DFT results

PBEsol predicts that NbFe6Ge4Si2 [P6/mmm] (remark: doubtful) has a volume of 12.5 Å³/atom.

HSE06 predicts that SrLi2SiTe4 [I222] has a volume of 30.0 Å³/atom.

r²SCAN+D3(BJ) predicts that C16H4Br4N4 [P-1] has a volume of 13.5 Å³/atom.

MEAM (force field) predicts that delta-chromium metal has a volume of 12.5 Å³/atom. Experiment gives Cr (Im-3m) a volume of 11.99 Å³/atom (diffraction).

HSE06 predicts that KNiO6I [P312] has a volume of 14.3 Å³/atom.

MACE-MPA-0 (machine-learned potential) gives RbIrAsO6 [P312] a volume of 16.2 Å³/atom.

r²SCAN gives Pt2Ni9Ge [P4/mmm] a volume of 11.6 Å³/atom.

BEEF-vdW gives C8H2Cl4O4 [C2/m] (at 6 GPa) a volume of 12.2 Å³/atom.

PBEsol predicts that SnWO5 [C2] (+3% uniaxial strain along [010]) has a volume of 12.1 Å³/atom.

r²SCAN predicts that K2BaPtO4 [I-4m2] (+1% biaxial strain in the (001) plane) has a volume of 17.6 Å³/atom.

MACE-MPA-0 (machine-learned potential) gives corundum-type Mg4Nb2O9 a volume of 11.3 Å³/atom. Experiment gives Mg4Nb2O9 (P-3c1) a volume of 10.79 Å³/atom (diffraction).

r²SCAN+D3(BJ)-ATM predicts that C10H12Cl2AgN4O2 [P-1] (at 3 GPa) has a volume of 9.1 Å³/atom.

MACE-MPA-0 (machine-learned potential) predicts that IrGe2 [C2/m] has a volume of 16.9 Å³/atom.

N12 gives ordered Si0.5Ge0.2Sn0.3 [Imm2] a volume of 24.1 Å³/atom.

rev-vdW-DF2 predicts that Bi2S2Se [R-3m] has a volume of 27.1 Å³/atom.

r²SCAN+rVV10 predicts that FeI3 (ferric iodide) [C2/m] has a volume of 35.1 Å³/atom.